{"compound": "ZrAgSn", "space_group": "I4mm", "system": "on the lattice of ZrAgAl", "method": "r²SCAN+D3(BJ)-ATM", "in-plane ρλ product [10⁻¹⁶ Ω m²]": 10.52, "ρ0λ along c [10⁻¹⁶ Ω m²]": 22.54}
{"compound": "Zr4C2SbP", "space_group": "P-6m2", "method": "DFT-PBEsol", "C33 [GPa]": 295.8, "C44 [GPa]": 124.7, "VRH Poisson's ratio": 0.268, "polycrystalline longitudinal sound velocity [km s⁻¹]": 6.384, "transverse elastic wave velocity in the polycrystal [km s⁻¹]": 3.592, "θD^el [K]": 468.4}
{"compound": "BaSrSnS4", "space_group": "Ama2", "method": "HISS", "effective mass of electrons [m₀]": 0.44}
{"compound": "VSnS2Se2", "space_group": "P-3m1", "method": "r²SCAN+rVV10", "frequency of the lowest Γ-point optical mode (negative values denote imaginary frequencies) [1/cm]": 26.88}
{"compound": "FePtNi10", "space_group": "C2/m", "method": "hybrid DFT (HSE06)", "volume per atom [Å3/atom]": 12}
{"compound": "ceria (CeO2)", "space_group": "Fm-3m", "system": "-1% biaxial strain in the (001) plane", "method": "DD-r²SCANH", "calculated Eg^dir [eV]": 3.473, "measured": "unstrained CeO2 (cubic fluorite, Fm-3m): smallest direct gap = 3.27 eV (powder, UV-vis absorption)"}
{"compound": "W", "space_group": "Pm-3n", "system": "+2.4% biaxial strain in the (110) plane, other dimensions held", "method": "MACE-MPA-0 (machine-learned potential)", "remark": "without LO-TO splitting", "maximum zone-center phonon frequency (no LO-TO splitting) [1/cm]": 157}
{"compound": "NbAgCu4", "space_group": "F-43m", "method": "PET-OMAD-S (machine-learned potential)", "formation enthalpy [eV per atom]": 0.1}